Within DFT (PBE), stibnite Sb2S3 in Pnma is found to have a G (polycrystalline average) of 8.30 GPa, a Young's modulus of a randomly oriented polycrystal of 21.2 GPa, an isotropic Poisson's ratio of 0.278, a C11 of 11.5 GPa, a C12 of 8.0 GPa and a C13 of 7.1 GPa. Within BEEF-vdW, Sr(OH)2 in Pnma is found to have a cell length a of 10.265 Å, a length of lattice vector b of 3.991 Å and a cell length c of 6.217 Å. RuO2 in P4_2/mnm was studied in DFT (PBE), where its net spin moment equals 0.00 μB per atom. tetragonal BiOCl in P4/nmm (on the r2SCAN+rVV10 structure) was studied in G₀W₀@r2SCAN, where its computed bandgap energy equals 4.05 eV. In the lab, it shows a band gap of 3.2 eV (tetragonal). Within r2SCAN meta-GGA, Heusler Ru2HfSn in Fm-3m is found to have a formation energy per atom of -0.70 eV/atom. alpha-NbO2 in I4_1/a was studied in BLYP (remark: of the electrons alone, at long wavelengths), where its optical refractive index equals 3.48 and its linear birefringence equals 0.205. Within r2SCAN meta-GGA, CoZr2 in I4/mcm (remark: in its own antiferromagnetic order) is found to have a net spin moment of 0.00 μB per atom. Within r2SCAN meta-GGA, monoclinic Ga2S3 in Cc (remark: the highest of several in any direction) is found to have a longitudinal optical phonon frequency at the Γ point of 432 cm⁻¹. Experimentally, Ga2S3 (γ, F-43m) has a zone-centre LO phonon of 10.8 THz (298 K, infrared reflectivity). Within DFT (PBEsol), L12 Pt3Cr in Pm-3m is found to have a formation energy per atom of -0.23 eV/atom. Within B3LYP, alpha-P4S3 (remark: it relaxed far from the starting structure) is found to have a computed min. direct gap of 4.59 eV. Cu2Cs3I5 in Pnma was studied in optB86b-vdW, where its average volume per atom equals 41.3 A^3/atom. In experiments on it, the volume is 42.61 Å³/atom (diffraction). scheelite-type BaWO4 in I41/a (on the r2SCAN structure) was studied in G₀W₀@r2SCAN, where its computed bandgap energy equals 7.36 eV.